Calculated properties

Q: What does HSE06 hybrid DFT give for Ga_Au (11-fold site) in CoAu₂In₂ (No. 156) (1 out of 12)?
A: The density of states within about 0.4 eV of the Fermi energy is 0.250 states/eV per atom and the largest on-site spin moment is 2.035 μ_B.

Q: What does HSE06 hybrid DFT give for V_W× in TaWS₂Se₂ (No. 160) (supercell size: 24 atoms)?
A: The density of states within about 0.4 eV of the Fermi energy is 0.469 states/eV per atom.

Q: What does r²SCAN+D3(BJ) give for HfNbSn₂S₈ (No. 6)?
A: The density of states within about 0.4 eV of the Fermi energy is 0.265 states/eV per atom.

Task: estimate the DFT (PBEsol) result for P substituting for Ge (next to 1 Ge, 1 Si and 2 Sn) in Sn2SiGe2 (Cm) (25% P).
Answer: density of states within about 0.4 eV of the Fermi energy 0.257 states/eV per atom

Task: estimate the DFT-LDA result for Hf_Sc (11-fold site) in Sc₄Ir₂Au (No. 166) (1 out of 16).
Answer: density of states within about 0.4 eV of the Fermi energy 0.603 states/eV per atom

Task: estimate the HSE12 result for As_Ge in BaIn₄Ge₂ (No. 136) (1 out of 8).
Answer: density of states within about 0.4 eV of the Fermi energy 0.383 states/eV per atom

Task: estimate the DFT (PBEsol) result for Pd_Pt in BaPtSi₃ (No. 107) (1 out of 5).
Answer: density of states within about 0.4 eV of the Fermi energy 0.322 states/eV per atom

Q: What does HSEsol give for a neutral Ru vacancy (site 2 of 3) in Ru7IrSi8 (Fmmm) (32-atom cell) (remark: doubtful)?
A: The density of states within about 0.4 eV of the Fermi energy is 0.129 states/eV per atom.

Task: estimate the HISS result for Nb₆Mn₅Ru (No. 71).
Answer: density of states within about 0.4 eV of the Fermi energy 0.260 states/eV per atom

Task: estimate the r²SCAN+D3(BJ)-ATM result for Y₅InGa₂ (No. 140).
Answer: density of states within about 0.4 eV of the Fermi energy 0.825 states/eV per atom

Task: estimate the DFT (PBEsol) result for V_Pt× (site 1 of 4) in Ti₂Pt₉Zn (No. 123) (supercell size: 24 atoms).
Answer: density of states within about 0.4 eV of the Fermi energy 0.543 states/eV per atom

Q: What does HSE06 hybrid DFT give for ZrMoZn₄ (No. 216) (remark: doubtful: the average over energy may be far from the value at the Fermi level itself, and can even change the other way)?
A: The density of states within about 0.4 eV of the Fermi energy is 0.403 states/eV per atom.

Task: estimate the OFR2 result for Nᵢ× in Hf₂AlN MAX phase (supercell size: 32 atoms).
Answer: density of states within about 0.4 eV of the Fermi energy 0.356 states/eV per atom

Q: What does HSEsol give for Sr₃Zn₂Sn₂ (No. 71)?
A: The density of states within about 0.4 eV of the Fermi energy is 0.364 states/eV per atom.

Q: What does DFT (PBEsol) give for Ba_La in La₂Pt₆PdB (No. 166) (1 out of 8)?
A: The density of states within about 0.4 eV of the Fermi energy is 0.519 states/eV per atom.

Q: What does DFT (PBEsol) give for a neutral Zn-on-Al antisite (5-fold site) in Ca2MgZn4Al3 (P-4m2) (30-atom cell)?
A: The density of states within about 0.4 eV of the Fermi energy is 0.439 states/eV per atom.

Task: estimate the DFT (PBEsol) result for Yᵢ× in YZnGa₅ (No. 123) (supercell size: 28 atoms).
Answer: density of states within about 0.4 eV of the Fermi energy 0.339 states/eV per atom

Q: What does DFT (PBEsol) give for Mo₆MnFeAl₄C₄ (No. 8)?
A: The density of states within about 0.4 eV of the Fermi energy is 0.542 states/eV per atom, the spin polarization P close to the Fermi level is -19.14 %, the largest on-site spin moment is 1.564 μ_B and the mixing enthalpy with respect to P3m1 Mo₃MnAl₂C₂ and P3m1 Mo₃FeAl₂C₂ is 4.587 meV atom⁻¹.

Task: estimate the HSE06 hybrid DFT result for LaScPd₆ (No. 123).
Answer: density of states within about 0.4 eV of the Fermi energy 0.236 states/eV per atom

Task: estimate the DFT (PBEsol) result for Ni_As× in NiZnAs (No. 216) (supercell size: 24 atoms).
Answer: density of states within about 0.4 eV of the Fermi energy 0.526 states/eV per atom

Q: What does HSE06 hybrid DFT give for Ag₈PdZnAl₂ (No. 99) (middle dopant–dopant configuration)?
A: The density of states within about 0.4 eV of the Fermi energy is 0.243 states/eV per atom.

Task: estimate the r2SCAN meta-GGA result for TiFePt2 (P4/mmm) (remark: doubtful).
Answer: density of states within about 0.4 eV of the Fermi energy 0.447 states/eV per atom, spin polarization P close to the Fermi level -59.20 % and largest on-site spin moment 2.859 μ_B

Q: What does r²SCAN+SOC give for Ti₈PbO₉ (No. 160) (middle dopant–dopant configuration)?
A: The density of states within about 0.4 eV of the Fermi energy is 0.291 states/eV per atom.

Q: What does optPBE-vdW give for CaAuGa₆ (No. 123)?
A: The density of states within about 0.4 eV of the Fermi energy is 0.295 states/eV per atom.

Q: What does rev-vdW-DF2 give for LaZr₇Si₄ (No. 5) (middle dopant–dopant configuration)?
A: The density of states within about 0.4 eV of the Fermi energy is 0.701 states/eV per atom.

Q: What does DFT (PBEsol) give for D019 MoCo₃?
A: The density of states within about 0.4 eV of the Fermi energy is 0.908 states/eV per atom, the spin polarization P close to the Fermi level is -1.33 % and the largest on-site spin moment is 0.315 μ_B.

Task: estimate the WC result for Bi substituting for W in WCrO4 (Cmmm) (1 in 4) (remark: not the ground state).
Answer: density of states within about 0.4 eV of the Fermi energy 0.215 states/eV per atom, spin polarization P close to the Fermi level 61.87 %, total spin moment ms of the cell 12.96 μ_B and largest on-site spin moment 2.800 μ_B

Q: What does r2SCAN meta-GGA give for NpCo₂Si₂ (No. 139) (remark: not the ground state)?
A: The density of states within about 0.4 eV of the Fermi energy is 0.815 states/eV per atom, the spin polarization P close to the Fermi level is 40.37 % and the largest on-site spin moment is 3.321 μ_B.

Task: estimate the r²SCAN+rVV10 result for L12 Fe₃Ge.
Answer: density of states within about 0.4 eV of the Fermi energy 0.452 states/eV per atom, spin polarization P close to the Fermi level -3.68 % and largest on-site spin moment 2.730 μ_B
In the lab, it shows an ordered moment of 2.2 μB (for Fe, magnetization and Mossbauer spectroscopy).

Task: estimate the DFT (PBEsol) result for Te_As× (site 1 of 2) in Sc₆Sb₂As₃Te (No. 12) (supercell size: 36 atoms).
Answer: density of states within about 0.4 eV of the Fermi energy 0.322 states/eV per atom

Task: estimate the HSE06 hybrid DFT result for Ptᵢ× in Sc₆PtSn₂ (No. 157) (supercell size: 27 atoms).
Answer: density of states within about 0.4 eV of the Fermi energy 0.709 states/eV per atom

Task: estimate the DFT (PBEsol) result for WMoRuPt (Pmmm).
Answer: density of states within about 0.4 eV of the Fermi energy 0.612 states/eV per atom